Computed values

TiMo2Al2 (P4/mbm) / HSEsol+SOC / volume per atom 15.0 A^3/atom
GaPd<sub>2</sub>SrZn (I-4m2, #119) / PET-OMAD-S (machine-learned potential) / incompressibility 82 GPa
Y4PNS2 (P2/m) / HSE / D(E) averaged from about 0.2 eV below to about 0.2 eV above E<sub>F</sub> 0.255 states/eV per atom
H<sub>6</sub>LiNa<sub>2</sub>Rh (P-3m1, #164), -1.6% (0001) biaxial strain / GGA-PBEsol / calculated E<sub>g</sub>^dir 2.943 eV
Na<sub>6</sub>OS<sub>2</sub> (P-3m1, #164) / HSE / calculated band gap E<sub>g</sub> 2.98 eV
ordered Mg<sub>0.5</sub>Zn<sub>0.5</sub>S (I-42d, #122), uniaxially strained by +3% along [110] / MS1 / strain energy per atom 4.216 meV atom⁻¹ / uniaxial stress σ (positive in tension) 2.208 GPa
wurtzite ZnTe (P63mc) / evGW0@PBEsol / calculated band gap E<sub>g</sub> 2.34 eV; vs experimental value: ZnTe (P63mc): band gap 2.3 eV (nanostructure, micro-photoluminescence of single nanowires at room temperature)
CoMg<sub>4</sub>Pt<sub>3</sub>Sb<sub>4</sub> (P-43m, #215) / r2SCAN+rVV10 (remark: doubtful: it includes the strain energy of another functional's geometry) / energy of mixing ΔE<sub>mix</sub> (reference states: MgCoSb and MgPtSb, both in space group F-43m) -11.74 meV atom⁻¹
ordered Sr<sub>0.5</sub>Ca<sub>0.5</sub>TiN<sub>2</sub> (P4mm, #99) / DD-RSH-CAM / calculated E<sub>g</sub>^dir 2.180 eV
ordered Cs<sub>1.5</sub>Na<sub>1.5</sub>P (R-3m, #166) / GGA-PBEsol / reciprocal of the direction-averaged inverse hole effective mass 1.642 m0 / VRH shear modulus G 4.48 GPa / Young's modulus E in the Hill approximation 12.03 GPa / second-order elastic constant C<sub>11</sub> 19.10 GPa / second-order elastic constant C<sub>12</sub> 7.54 GPa
BaN<sub>2</sub> (barium pernitride) (I4/mmm, #139) / r²SCAN / ρ(300 K) 15.7 uOhm cm
Cl<sub>6</sub>Li<sub>2</sub>RbY (R-3, #148), strained +1.8% in shear between [0001] and [1-100] / PET-OMAD-S (machine-learned potential) (remark: without LO-TO splitting) / highest Γ-point phonon frequency 316 1/cm